crystal, symmetry, case, functional, remark, result, experiment
Ba3SiO5 (tribarium silicate), "P-43m, No. 215", -, HSE06, -, photon energy at which the absorption coefficient reaches 10 μm⁻¹ 6.477 eV; reflectance at 589 nm 7.761 %; n at 589 nm 1.772; optical extinction coefficient at a wavelength of 589 nm 0.000; n at 193 nm 2.166; optical extinction coefficient at a wavelength of 193 nm 0.143, -
Sc3NiGa3Si2, P31m, "neutral Ni-on-Si antisite, 27-atom cell, from the pure elements", r2SCAN, -, defect formation enthalpy ΔH_f -0.35 eV, -
VSn2TaTe2Se6, Pm, -, r2SCAN+D3(BJ), -, E_form -0.51 eV/atom, -
MnMo2V6, "C2/m, No. 12", "(010) surface, 6.4 Å thin film", r2SCAN, -, average distance from each atom to its closest neighbor 2.486 Å; z_max − z_min of the slab's atomic positions 4.400 Å; shortest interatomic distance 2.448 Å, -
Cd3Se2Te, Fdd2, "(010) surface, 6.6 Å film", HSE06, -, computed lowest direct bandgap 2.319 eV, -
Zr4PdAu, P4/mmm, -, HISS, -, DOS within ~0.4 eV of E_F 0.462 states/eV per atom, -
Co2Fe6N, -, "film with its surfaces parallel to the (101) planes, ≈8-Å-thick layer with the outermost Co substituted by Cu, indices in the ordered crystal's lattice basis", HSE06, doubtful, WF 4.46 eV, -
AgBrH3N, "P21/m, No. 11", "Hg dopant on an Ag site (Hg_Ag), 1 of 8 replaced", MGGAC, -, net spin magnetisation per cell 1.002 Bohr magnetons; largest local spin magnetic moment μ_spin 0.348 Bohr magnetons, -
MnSe4SnZn, "Imma, No. 74", "neutral Se self-interstitial (Se_i), 28-atom supercell, elemental reference states", r2SCAN, -, defect formation enthalpy ΔH_f 1.97 eV, -
Au4InZn3, "P4/mmm, No. 123", "neutral vacancy on the Zn sublattice (V_Zn) (site 1 of 3), simulation box of 32 atoms", HSE06, doubtful, DOS within ~0.4 eV of E_F 0.234 states/eV per atom, -
Hf3Ta2S2Se8, Cm, "neutral Hf vacancy (site 3 of 3), 30-atom cell", r2SCAN+D3(BJ), -, DOS within ~0.4 eV of E_F 0.217 states/eV per atom, -
AgS2Y, "P3m1, No. 156", "(11-20) surface, 6.0 Å thin film", HSE06, -, CBM depth below vacuum 2.56 eV, -
AuTlS2, P4/mbm, -, PBEsol, -, C44 7.55 GPa; Poisson's ratio (Hill) 0.333; longitudinal wave velocity of the polycrystalline aggregate 2.422 km/s; polycrystalline transverse sound velocity 1.214 km/s; θ_D^el 140.7 K, -
Ba3N2NiO, "P4/mmm, No. 123", -, PBEsol, "doubtful: the moment doesn't fit the electron count, so bands are partly filled on this k-mesh", computed electronic gap between occupied and empty levels 0.000 eV, -
Co2Y3, "P-3m1, No. 164", -, MS-B86bl, doubtful: it includes the strain energy of another functional's geometry, E_form 0.00 eV/atom, -
potarite (PdHg), P4/mmm, "Au substituting for Pd, 5% Au", LAK, -, DOS within ~0.4 eV of E_F 0.286 states/eV per atom, -
CdSe4Te2Zn5, "Cm, No. 8", "Au dopant on a Zn site (Au_Zn) (site 5 of 5), 1 of 15 replaced", r2SCAN, -, a-axis length 15.59 Å; lattice constant b 4.101 Å; c-axis lattice parameter 9.986 Å; mean distance between the dopant and its 4 nearest neighbours 2.621 Å; per-atom volume change ΔV/V_0 0.308 %, -
AsBNb2, "P63/mmc, No. 194", "(11-20) surface, 8.4 Å thin film", r2SCAN+D3(BJ), -, DOS within ~0.2 eV of E_F 0.513 states/eV per atom, -
B3Nb2, "Cmcm, No. 63", "(001) surface, 7.8 Å thin film", optPBE-vdW, -, DOS within ~0.2 eV of E_F 0.305 states/eV per atom, -
Zr2Sn3S7Se3, P1, -, HSE06+D3(BJ), -, computed maximum gap around the Fermi energy 1.414 eV; computed electronic gap between occupied and empty levels 1.414 eV, -
Bi2CaS4, "R-3m, No. 166", "ultrathin sheet, 2 monolayers", rVV10, -, energy of cleavage 0.36 J m⁻², -
CdCu2GeS3Se, "Cm, No. 8", "Bi dopant on a Cd site (Bi_Cd), 1 of 4 replaced", r2SCAN, -, computed maximum gap around the Fermi energy 0.563 eV; computed electronic gap between occupied and empty levels 0.000 eV, -
O11SrTa2V2, "Cm, No. 8", "Nb dopant on a Ta site (Nb_Ta) (site 2 of 2), 1 of 4 replaced", r2SCAN+rVV10, -, ΔE_sub 0.78 eV, -
PtS (platinum monosulfide), "P42/m, No. 84", "Ag dopant on a Pt site (Ag_Pt) (site 2 of 3), 1 of 16 replaced", optB88-vdW, doubtful: it includes the strain energy of another functional's geometry, ΔE_sub 0.73 eV, -
Ba2Ir2SnSi, P4mm, -, OFR2, -, DOS within ~0.4 eV of E_F 0.579 states/eV per atom, -
BaCrO4 (barium chromate), "I41/amd, No. 141", "(110) surface, 11.1 Å thin film", HSE06, -, computed lowest direct bandgap 3.961 eV, bulk BaCrO4 (Pnma): optical gap 2.63 eV (at an unstated temperature)
La3SrZn2, "P4/mmm, No. 123", "Cu dopant on a Zn site (Cu_Zn), 1 of 8 replaced", HSE06, -, spin polarization ratio near the Fermi energy 5.34 %; largest local spin magnetic moment μ_spin 0.258 Bohr magnetons, -
PtNiCu6, C2/m, "(010) surface, 5.5 Å film", SOGGA, doubtful: it includes the strain energy of another functional's geometry, surface formation energy 2.12 J m⁻², -
Ga2MgN4Sn, "I-42m, No. 121", "vanadium dopant on a Sn site, 1 of 4 replaced", r2SCAN, -, largest local spin magnetic moment μ_spin 0.954 Bohr magnetons, -
BCNa, "P63/mmc, No. 194", "(11-20) surface, 8.4 Å thin film", HISS, -, computed lowest direct bandgap 2.181 eV, -
U2Cu2As3O, P4/nmm, "Si substituting for As (site 3 of 3), 16.7% Si", LDA, -, DOS within ~0.4 eV of E_F 1.437 states/eV per atom; spin polarization ratio near the Fermi energy 72.04 %; net spin magnetisation per cell 7.386 Bohr magnetons; largest local spin magnetic moment μ_spin 2.041 Bohr magnetons, -
Hf6NbC7, R-3m, "neutral Hf vacancy (site 1 of 3), 42-atom cell, from the pure elements", PET-OMat-S (machine-learned potential), -, defect formation enthalpy ΔH_f 7.84 eV, -